First-principles data

According to r2SCAN+rVV10, trigonal tellurium has an in-plane electron effective mass m*_ab of 0.087 m₀ and an electron effective mass m_e* along the c direction of 0.086 m₀. As measured, it has an electron mass of 0.104 m_e (in the basal plane, interband magnetoabsorption) and an electron mass of 0.07 m_e (along c).
At the r2SCAN level, rhombohedral Y4CuAg2Al (space group R-3m) shows a volume-normalised absorption cross-section of a small spherical particle in water over 400–700 nm of 21 μm²/μm³ and a volume-normalised absorption cross-section of a small spherical particle in water over 700–1350 nm of 8.9 μm²/μm³.
According to r2SCAN+rVV10, tetragonal Ba4NbAs4 (space group P4_2/nmc) has a mean energy of the filled arsenic 4p states measured from the Fermi level of -2.61 eV.
At the r2SCAN level, CaZn10Al2 (space group Fmmm) shows a magnitude of C_Q(Al) of 1.67 MHz and a highest-frequency Al NQR line of 0.462 MHz.